formula	symmetry	case	method	remark	result	experimental value
TaTi3Ge4Si4	C2, #5	-	PBE	-	density of states within about 0.4 eV of the Fermi energy 0.311 states/eV per atom	-
Sc4Al3N7	Immm, #71	biaxially strained by +2.4% in the (001) plane	PBEsol	-	calculated VBM–CBM gap 0.44 eV	-
WMoSe4	P-6m2	-	optB88-vdW	-	lowest zone-center optical phonon frequency (negative if imaginary) 23.10 cm^-1	-
AlB5P6	Amm2	at 1 GPa	LDA	-	density of states within about 0.4 eV of the Fermi energy 0.076 states/eV per atom	-
ordered CdS0.5Se0.5	P3m1, #156	P3m1-ordered, unlike-pair fraction 17%	MACE-MPA-0 (machine-learned potential)	-	total energy with respect to the P3m1 configuration with 33% unlike-atom pairs -0.655 meV per atom	-
PdCo2Si6	P-3m1, #164	biaxially strained by -4.5% in the (10-10) plane	PBE	-	density of states within about 0.2 eV of the Fermi energy 0.246 states/eV per atom	-
Pb5Ge2Si5	Pmm2, #25	-	PBEsol	-	mass density 6.493 g/cm^3; mean distance to the closest neighbouring atom 2.576 Å; cell length a 4.192 Å; cell parameter along the b axis 4.313 Å; c lattice constant 18.70 Å; average of the 4 shortest interatomic distances from the Pb site 2.734 Å	-
Bi4AsTe4I	C2/m, #12	biaxially strained by +3% in the (100) plane	PET-OMat-S+D3(BJ) (machine-learned potential)	-	ΔE vs. the undeformed cell 8.156 meV per atom; ⟨σ∥⟩ (tension positive) 1.305 GPa	-
Ba3SnO4	-	free-standing 2D crystal, uniaxial strain εxx = -1%, x ∥ shortest lattice vector	HSE06@PBE	-	calculated smallest direct gap 1.404 eV	-
LaNi2SnGe	I4mm, #107	-	LDA	-	density of states within about 0.2 eV of the Fermi energy 0.792 states/eV per atom	-
h-BN	P63/mmc	-1.5% uniaxial strain along [0001]	rev-vdW-DF2	-	ΔE vs. the undeformed cell 0.380 meV per atom; σ (uniaxial, tension positive) -0.593 GPa	-
ordered Cd0.8Zn0.2Se0.8Te0.2	R3m, #160	uniaxial strain ε = -2% along [0001]	Stillinger-Weber (force field)	-	V/N 27.4 Å3/atom	-
MgZnSiO4	I2_12_12_1, #24	uniaxial strain ε = +1.5% along [010]	rigid-ion Morse (force field)	-	V/N 11.5 Å3/atom	-
MnFe2PdB2	Cmm2	+2% biaxial strain in the (100) plane	PBEsol	-	maximum first-shell bond length around iron 2.839 Å; out-of-plane strain ε⊥ for the (100) orientation -1.883 %	-
Si3CGe2	Cm, #8	-	PET-MAD-S 1.6 (machine-learned potential)	-	V/N 17.0 Å3/atom	-
V3Cu3Sn2	P-6m2, #187	at the lattice parameters of Mn3Cu3Sn2	PBE	-	mean distance to the closest neighbouring atom 2.562 Å; average of the 12 shortest interatomic distances from the V site 2.738 Å	-
cubic CsSnBr3	Pm-3m, #221	-	LDA (VWN)	-	direction-averaged hole mass mh (harmonic mean) 0.066 m0	-
ordered In0.375Ga0.625Te0.125Se0.875	Cm, #8	biaxially strained by +0.8% in the (100) plane	PBE+D3(BJ)	-	maximum first-shell bond length around tellurium 2.799 Å; out-of-plane strain ε⊥ for the (100) orientation -0.497 %	-
ZnCl2	Pna21	-	PBE+D3(BJ)	-	static dielectric constant ε0 5.6	-
AgCuS	Cmcm, #63	uniaxial strain ε = -2.4% along [100]	HSEsol	-	calculated VBM–CBM gap 0.76 eV	unstrained AgCuS (room-temperature orthorhombic (beta), Cmc21): band gap = 0.9 eV (optical diffuse reflectance)
AgF	P6_3/mmc, #194	-	WC	doubtful	density of states within about 0.2 eV of the Fermi energy 0.133 states/eV per atom	-
SrMnSnO4	P2_12_12_1, #19	-	PBE+U	-	formation enthalpy -2.32 eV atom⁻¹	-
MnNb2O6	P4_2/mnm, #136	-	PBEsol	-	cell length a 4.736 Å; c lattice constant 9.212 Å; mass density 5.413 g/cm^3; mean distance to the closest neighbouring atom 1.996 Å; min. O–1NN distance 1.984 Å; maximum first-shell bond length around oxygen 2.121 Å	MnNb2O6 (columbite, Pbcn): density = 5.27 g/cm³ (X-ray density)
ZrHf2N4	R3m, #160	-	HSE06@PBE	-	calculated VBM–CBM gap 1.92 eV	-
YCu4Al8	I4/mmm	+3% biaxial strain in the (001) plane	PET-OMAD-S (machine-learned potential)	-	V/N 15.5 Å3/atom	-
Ag	Im-3m	-	EAM (force field)	-	energy relative to the face-centred cubic (fcc) structure 36.81 meV per atom	-
TaZrCN	P3m1, #156	uniaxial strain ε = +2.4% along [1-100]	PBEsol	-	cell length a 3.110 Å; c lattice constant 5.756 Å; mass density 10.44 g/cm^3; mean distance to the closest neighbouring atom 2.255 Å; min. N–1NN distance 2.247 Å; maximum first-shell bond length around nitrogen 2.344 Å	-
BaRbFe4As4	Cmmm, #65	spin-polarized, FM	LDA	-	net magnetization 0.00 μB/atom	-
LaLuO3	P3m1, #156	-	GW (G0W0 from PBE)	doubtful: the result may have an error that comes from the set-up or the analysis	calculated VBM–CBM gap 4.71 eV	LaLuO3 (perovskite, Pnma): optical gap = 5.6 eV
CsKSnCl6	P4/nmm, #129	-	LDA	-	conduction-band effective mass 0.47 m0	-
SiRu	R-3m, #166	-	LDA	-	density of states within about 0.2 eV of the Fermi energy 0.529 states/eV per atom; Fermi-surface average of vF 6.297 10⁵ m/s	-
WSeTe	-	sheet, -1% biaxial strain in its plane	PBE0@PBE	doubtful	CBM depth below vacuum 3.27 eV	-